cubic Co3Ni13 in Im-3m
functional: r2SCAN+rVV10
net magnetic moment μ: 0.94 μB/atom

tetragonal CaCu2O2 in I41/amd
functional: PBE0
net magnetic moment μ: 0.00 μB/atom

orthorhombic Sr4Pt in Cmce
functional: r2SCAN+rVV10
net magnetic moment μ: 0.00 μB/atom

hexagonal TiNb3B8 in P6/mmm
functional: DFT (r2SCAN)
net magnetic moment μ: 0.00 μB/atom

trigonal Pb2Bi2Se5 in P-3m1
functional: r2SCAN+rVV10
net magnetic moment μ: 0.00 μB/atom

LaSnBi in Cmcm
functional: r2SCAN+rVV10
net magnetic moment μ: 0.00 μB/atom

kagome Fe3Sn2 in R-3m
functional: DFT (r2SCAN)
net magnetic moment μ: 1.46 μB/atom
lab value: net moment 1.18 μB/atom (roughly, at 5 K)

cubic Sr6HfO8 in Fm-3m
functional: hybrid DFT (HSE06)
net magnetic moment μ: 0.00 μB/atom

hexagonal Nb3GaC2 in P63/mmc
functional: DFT (r2SCAN)
net magnetic moment μ: 0.00 μB/atom

orthorhombic PdCu5Ga2 in Pbam
functional: DFT (r2SCAN)
net magnetic moment μ: 0.00 μB/atom

CaZn2As2 in P-3m1
functional: hybrid DFT (HSE06)
net magnetic moment μ: 0.00 μB/atom

triclinic ZnSnF4 in P-1
functional: r2SCAN+rVV10
net magnetic moment μ: 0.00 μB/atom